[DFT-LDA] orthorhombic InVO4 (space group Pnc2, orthorhombic): calculated lowest direct band-gap energy E_dir = 2.269 eV
[HSE06 hybrid DFT] triclinic Ga4AlAs2N3 (space group P1, triclinic) (remark: doubtful: it includes the strain energy of another functional's geometry): formation enthalpy = -0.4 eV/atom
[r2SCAN meta-GGA] La6Cu3Ni (space group Amm2): electronic DOS in a window of about ±0.4 eV centered on the Fermi energy = 1.040 states/eV per atom, highest Gamma-point phonon wavenumber of the calculated cell = 119.7 cm^-1
[DFT-LDA] diamond (C): volume = 6 A^3/atom [experimental value: volume 5.67 Å³/atom (283 K, diffraction)]
[PET-OMat-S (machine-learned potential)] cubic TiNiCuIn (space group F-43m, cubic): volume = 15 A^3/atom
[evGW0@PBEsol] trigonal SrCu2Se2 (space group P-3m1, trigonal): calculated lowest direct band-gap energy E_dir = 1.109 eV
[HSE12] monoclinic Cd3HgSe2STe (space group Cm, monoclinic): calculated lowest direct band-gap energy E_dir = 1.158 eV
[HSE06 hybrid DFT] trigonal In2SnSTe2 (space group P3m1, trigonal): lowest zone-centre optic mode frequency (negative when imaginary) = 38.95 cm^-1
[r2SCAN meta-GGA] rhombohedral CaBi2SnO6 (space group R3, rhombohedral): formation enthalpy = -1.9 eV/atom
[r2SCAN meta-GGA] rhombohedral Na2CaSnBr6 (space group R3, rhombohedral): a-axis lattice constant = 7.417 Å, c = 20.06 Å, calculated density = 3.566 g/cm^3, mean nearest-neighbour distance = 2.912 Å
[rigid-ion Morse (force field)] MgAl2O4 spinel (space group Fd-3m, cubic), -1% [110] uniaxial strain: strain energy E_s = 0.664 meV atom⁻¹, uniaxial stress σ (positive in tension) = -2.290 GPa
[HISS] tetragonal LaSc2Ga3 (space group P4/mmm, tetragonal), biaxially strained by +0.8% in the (001) plane: electronic DOS in a window of about ±0.2 eV centered on the Fermi energy = 0.366 states/eV per atom, strain energy E_s = 1.032 meV atom⁻¹, average in-plane stress (σ_xx + σ_yy)/2 (tensile > 0) = 0.900 GPa
[HSE06 hybrid DFT] Mg2Co3Ga (space group R-3m), -1% biaxial strain in the (0001) plane (remark: doubtful): volume = 15 A^3/atom
[r2SCAN meta-GGA] tetragonal ScInN2 (space group P4/nmm, tetragonal) (remark: without LO-TO splitting): top zone-centre optical mode = 604 cm^-1
[r2SCAN meta-GGA] tetragonal MgWRh2 (space group P4/mmm, tetragonal), under biaxial strain of +4.5% in the (100) plane, other dimensions fixed: mean nearest-neighbour distance = 2.749 Å, smallest first-neighbour distance of tungsten = 2.708 Å, longest W bond length in the first coordination shell = 3.003 Å
[DFT (PBEsol)] trigonal LaZrCo2Si2 (space group P-3m1, trigonal): formation enthalpy = -0.7 eV/atom